Simulation summary

Compound & Symmetry & Case & Functional & Result \\
\hline
L21 ZnCo$_{2}$Ge & - & - & r2SCAN & density 9.22 g/cm³; energy above competing phases 41 meV/atom; cohesive energy 3.73 eV/atom; states at Fermi level 0.34 per eV per atom \\
AgHf$_{16}$C$_{12}$S$_{8}$ & P2/m, #10 & (001) facet & r2SCAN & surface energy 0.1 J/m2 \\
CuIr$_{2}$Ru$_{2}$ & P$\bar{3}$m1, #164 & (0001) facet, slab: large & r2SCAN & adsorption energy of H2O by r2SCAN -0.44 eV \\
Ca3PI3 & I4132 & - & an estimate of Ce³⁺'s light (r²SCAN+U ΔSCF and a learned potential's force constants, scaled to measurement) & estimated energy of Ce³⁺'s 5d-4f emission 2.41 eV \\